Computed values

Compound & Space group & System & Theory & Volume [Å³/atom] & experiment \\
\hline
UNi$_4$Zn & No. 216 & (001) biaxial strain, ε = +2.4% & DFT (r2SCAN) & 13.3 & - \\
hexagonal BaF$_2$ & - & pressurized to 16 GPa & DFT (LDA) & 13.5 & BaF2 (Fm-3m) at ambient pressure: volume 19.86 Å³/atom (diffraction) \\